First-principles data

crystal; symmetry; case; method; remark; result; observed
SnHf2SSe5; P3m1, No. 156; under uniaxial strain of +2.4% in the [11-20] direction; PET-OMAD-S+D3(BJ) (machine-learned potential); without LO-TO splitting; highest Γ-point phonon frequency 289 cm-1; -
Cs2SF4Cl2; I4/m, No. 87; -; HSE03; -; volume 28.3 A^3/atom; -
Sc3Cd3P3SeS2; Cm, No. 8; -; LDA; -; volume 24.9 A^3/atom; -
La4Ti3O12; R-3; -; GGA-PBEsol; -; volume 12.1 A^3/atom; volume 12.33 Å³/atom (diffraction)
SnCo2Fe8Ge; I4/mmm, No. 139; -; PET-OMat-S (machine-learned potential); without LO-TO splitting; highest Γ-point phonon frequency 286 cm-1; -
Ir3Rb2CsSe6; Cm, No. 8; -; MACE-MPA-0 (machine-learned potential); -; bulk modulus B 55 GPa; -
Co2ZrGe2; I4/mmm; +1.6% biaxial strain in the (110) plane; r²SCAN; -; "near-Fermi-level density of states (DOS, window half-width ≈ 0.2 eV) 0.535 states/eV per atom; elastic strain energy 7.908 meV atom⁻¹; average in-plane normal stress (+ tensile, − compressive) 5.311 GPa"; -
Li7Ni; Fm-3m, No. 225; -; r²SCAN; -; volume 16.3 A^3/atom; -
PtTe5; Cmmm, No. 65; at a pressure of 1.5 GPa; HSE06; -; near-Fermi-level density of states (DOS, window half-width ≈ 0.2 eV) 0.240 states/eV per atom; -
ZnAg2SiO4; Pc, No. 7; under uniaxial strain of +1% in the [001] direction; PET-MAD-S 1.6 (machine-learned potential); -; volume 13.0 A^3/atom; unstrained ZnAg2SiO4 (Pc): volume 12.98 Å³/atom (diffraction)
Pd2K4SO5; Cm, No. 8; -; optPBE-vdW; -; heat of formation -1.00 eV atom⁻¹; -
Pt3IrSi2; P-4m2; -; HSE06; -; volume 15.0 A^3/atom; -
Ag3Au2; R-3m, No. 166; at the lattice parameters of Ni2Ag3; HSE06; -; theoretical E_g 0.00 eV; -
Cd4MgSe3S2; C2, No. 5; -; GGA-PBEsol; doubtful; "average high-frequency dielectric constant 6.497; directionally averaged long-wavelength refractive index 2.549"; -
Ge5Si; I-4m2, No. 119; (001) biaxial strain, ε = +0.8%; GFN1-xTB (tight binding); -; volume 24.1 A^3/atom; -
Al2Cu; Cmmm, No. 65; -; HSE12s; -; near-Fermi-level density of states (DOS, window half-width ≈ 0.2 eV) 0.294 states/eV per atom; -
CuY2La; P4mm, No. 99; -; SevenNet-l3i5 (machine-learned potential); -; heat of formation -0.11 eV atom⁻¹; -
Rh2MgSrGe2; P-3m1, No. 164; -; r²SCAN; -; "near-Fermi-level density of states (DOS, window half-width ≈ 0.2 eV) 0.521 states/eV per atom; direction-averaged ω_p 4.567 eV; ω_p (basal plane) 5.309 eV; intraband plasma energy for polarisation parallel to the c axis 2.491 eV; ρ_0λ averaged over transport directions 14.03 10⁻¹⁶ Ω m²; ab-plane ρ × λ 10.94 10⁻¹⁶ Ω m²"; -
MgCa2S3; Immm, No. 71; -; GGA-PBEsol; -; bulk modulus B 66 GPa; -
Ti2TaB6; P6/mmm; -; r²SCAN; -; heat of formation -1.01 eV atom⁻¹; -
SnLiCsBr4Cl2; C2, No. 5; (001) in-plane biaxial strain of -3%, no out-of-plane cell relaxation; GGA-PBEsol; -; "elastic strain energy 6.351 meV atom⁻¹; average in-plane normal stress (+ tensile, − compressive) -1.056 GPa"; -
W3Mo2Ta; P4/mmm, No. 123; -; GGA-PBEsol; -; "minimum optical phonon frequency ω_min at the Γ point (imaginary modes negative) 92.24 cm-1; phonon-limited basal-plane resistivity at 300 K 4.989 uOhm cm; phonon-limited electrical resistivity ρ_c at 300 K 5.434 uOhm cm; λ_e-ph 0.251; electron mean free path at 300 K 18.72 nm"; -
HgIn4SeTe2; P2/m, No. 10; at a pressure of 4 GPa; GGA-PBEsol; -; volume 25.3 A^3/atom; -
ZnPtMo; P4mm, No. 99; -; HSE06; -; volume 14.8 A^3/atom; -